Within r²SCAN+rVV10, As2P2S7 (P21/c) is found to have a bulk modulus B of 12 GPa.
NH4ZnF3 (P-4m2) was studied in HSE, where its magnetic moment equals 0.00 μB/atom.
Within r²SCAN+U, CaYNiTaO6 (P21) is found to have a ρ of 6.58 g/cm3 and an energy relative to competing phases of 0 meV atom⁻¹.
Within r²SCAN, ZrCo2Si2 (I4/mmm) is found to have a ρ of 6.63 g/cm3, an energy relative to competing phases of -51 meV atom⁻¹, a cohesive energy Ec of 5.64 eV per atom and a density of states at the Fermi level of 0.41 per eV per atom.
Within GGA-PBEsol, Ti10Hg2PbB16 (P3m1) is found to have a ρ of 6.97 g/cm3, an energy relative to competing phases of 15 meV atom⁻¹ and a density of states at the Fermi level of 0.22 per eV per atom.
ordered Ga0.375Al0.625N (I-43m) was studied in r²SCAN, where its rigidity modulus equals 124 GPa and its E equals 310 GPa.
TiNiPt2 (P4/mmm) was studied in r²SCAN, where its magnetic moment equals 0.00 μB/atom.
The (111) surface of Ca9Sc2O12 (Cmcm) was studied in r²SCAN (remark: may be polar), where its surface energy γ equals 1.31 J/m^2.
The (0001) surface of Li2HgSn2F12 (P312) was studied in r²SCAN+rVV10, where its surface energy γ equals 0.62 J/m^2.
ThTa26C27 (Fm-3m) was studied in r²SCAN, where its E_f equals -0.63 eV per atom.
Within r²SCAN, a (100) slab of Lu5Ir4Ge10 (P4/mbm) is found to have a surface energy γ of 1.44 J/m^2.
Within r²SCAN+U, TiV9O10 (C2/c) is found to have an atomic volume of 10.2 Å^3/atom.
LiCaAs (Pnma) was studied in r²SCAN+rVV10, where its E_f equals -1.24 eV per atom.
Cd14TiTe16 (P-421m) was studied in r²SCAN+rVV10, where its magnetic moment equals 0.00 μB/atom.
Within r²SCAN, NiIrP (P4/nmm) is found to have a bulk modulus B of 237 GPa.
Within an estimate of Ce³⁺'s light (r²SCAN+U ΔSCF and a learned potential's force constants, scaled to measurement), NaGdSi2N4 (I-4) is found to have an estimated photon energy of 5d → 4f emission from trivalent cerium of 2.82 eV.
Experimentally, MnAl6 (Cmcm) has a density of 3.31 g/cm³ (X-ray density, X-ray diffraction). MnAl6 (Cmcm) was studied in r²SCAN, where its ρ equals 3.39 g/cm3, its energy relative to competing phases equals 16 meV atom⁻¹, its cohesive energy Ec equals 3.66 eV per atom and its density of states at the Fermi level equals 0.30 per eV per atom.
Within r²SCAN, MgMo2O7 (Pa-3) is found to have a bulk modulus B of 31 GPa.
Within r²SCAN, Ho4PtTl (F-43m) is found to have a rigidity modulus of 30 GPa and an E of 78 GPa.
RuC2O2I2 (P-1) was studied in r²SCAN+rVV10, where its magnetic moment equals 0.00 μB/atom.
KLaTi3Bi3Sb2 (C2/m) was studied in r²SCAN+rVV10 (remark: with spin-orbit coupling), where its energy relative to competing phases equals 35 meV atom⁻¹.
Within r²SCAN, discandium carbide (Sc2C) (P-3m1) is found to have an E_f of -0.55 eV per atom.
Within HSE, K2SiO3 (Cmcm) is found to have a magnetic moment of 0.00 μB/atom.
Mo4Cr4Mn4Si23 (C2) was studied in r²SCAN, where its rigidity modulus equals 159 GPa and its E equals 381 GPa.
Cs2Lu2Ti3O10 (C2/c) was studied in r²SCAN+U+rVV10, where its magnetic moment equals 0.00 μB/atom.
NbNiPd2 (I4/mmm) was studied in r²SCAN, where its E_f equals -0.34 eV per atom.
Within HSE, B7O2N5F2 (P21) is found to have a calculated Eg of 6.03 eV.
Within r²SCAN, Sr5Rh2Bi (I4/mcm) is found to have a bulk modulus B of 32 GPa.
Hg4Ti6Ta4O25 (P2) was studied in r²SCAN+U (remark: the crystal is unstable), where its O2 release energy equals 1.36 eV per molecule.
A neutral In vacancy in In2Se3 (Fddd) was studied in r²SCAN+rVV10, where its net magnetic moment of the vacancy supercell relative to the pristine supercell equals 1 μ_B.
CaZnMoO5 (C2/m) was studied in r²SCAN, where its EST (electron) equals 1.03 eV, its electron polaron level below the CBM equals 2.15 eV and its electron self-trapping energy at a metal or metalloid site equals 1.03 eV.
Within HSE, Ni2Cr3O12 (P21/c) is found to have a calculated smallest direct band-gap energy Eg,dir of 2.04 eV.